Simulation summary

| compound | space group | case | theory | remark | result | measured |
|---|---|---|---|---|---|---|
| Ba3Rh2O9 | R-3c | ion: Cu, by: interstitial, directions: 1 | r2SCAN (on a learned potential's structures, which DFT didn't relax again where its forces were small, with any size correction from that potential's own relaxations) | here with no correction for the supercell's size | migration barrier for interstitial Cu along the easiest path 2.05 eV | - |
| (100) Sr₄Sb₂Te surface | I-42d, #122 | - | r2SCAN+rVV10 | - | surface energy 0.66 J/m2 | - |
| PbNd₆Ge₂S₁₄ | P3, #143 | - | HSE06 | 4f levels left out | calculated least direct gap 2.21 eV; calculated band gap with spin-orbit coupling 1.85 eV | - |
| Mg₂SnGeP₄ | Pc, #7 | - | r2SCAN+rVV10 | - | formation energy -0.39 eV/atom | - |
| CuCd3InS5 | P1 | - | r2SCAN | - | magnetic moment 0.00 μB/atom | - |
| HgScHf2N2 | P-3m1 | - | r2SCAN | - | magnetic moment 0.00 μB/atom | - |
| BaSrGeO₄ | P2₁2₁2₁, #19 | - | PBEsol | - | bulk modulus 76 GPa | - |
| Li₂HgSn₂F₁₂ | Cmm2, #35 | - | r2SCAN+rVV10 | - | calculated least direct gap 3.82 eV | - |
| Sr₁₂GdBi₁₀Cu₁₂ScS₃₆ | Pm, #6 | - | HSE06 | - | calculated band gap 2.35 eV | - |
| (010) HfSi₂ surface | Cmcm, #63 | - | r2SCAN | - | work function 5.24 eV | - |
| CsLuAu₂Sb₂ | P6₃/mmc, #194 | face: (0 0 1), rich: Sb | r2SCAN | - | surface energy of the lowest termination of (001) where Sb is richest 0.29 J/m² | - |
| TlInS₂ | R-3m, #166 | - | HSE06 | - | magnetic moment 0.00 μB/atom | - |
| AlSb₂ | Cmc2₁, #36 | - | HSE06 | - | calculated least direct gap 1.34 eV; calculated band gap with spin-orbit coupling 0.87 eV | - |
| Ti₆RhGa | Pm-3, #200 | - | r2SCAN | - | volume 16.0 Å³/atom | - |
| (021) Zr₄W₃Re₅ surface | Pm, #6 | - | r2SCAN | - | surface energy 3.07 J/m2 | - |
| (010) BaAg₂SiO₄ surface | I222, #23 | - | r2SCAN | with the H2O split | adsorption energy of H2O -0.94 eV | - |
| (001) RbRh₂HgSn₅ surface | I4/mcm, #140 | differently terminated | r2SCAN | - | surface energy 0.28 J/m2 | - |
| Ta2NiAl3 | P63/mmc | - | r2SCAN | - | mean energy of a set of vacancies 2.86 eV | - |
| Pt₂SbTe₃ | R-3, #148 | - | r2SCAN | - | volume 24.1 Å³/atom | - |
| AuAl | P2₁3, #198 | - | r2SCAN | - | density 11.24 g/cm³; cohesive energy 3.82 eV/atom; states at Fermi level 0.152 per eV per atom | AuAl (monoclinic B31, P21/m): density 10.7 g/cm³ |
| RuP2O6 | C2/c | - | r2SCAN+rVV10 | - | magnetic moment 0.00 μB/atom | - |
| Fe3Co3B2Te | P42/mcm | - | r2SCAN | - | magnetic moment 1.33 μB/atom | - |
| CaMgSi | P-62m, #189 | - | r2SCAN | - | volume 22.7 Å³/atom | CaMgSi (Pnma): volume 22.93 Å³/atom (296 K, diffraction) |
| Zn3N2 | R-3m | - | r2SCAN | - | density 5.75 g/cm³; energy above competing phases 43 meV/atom; cohesive energy 2.78 eV/atom | Zn3N2 (cubic D5_3 type, Ia-3): density 6.22 g/cm³ |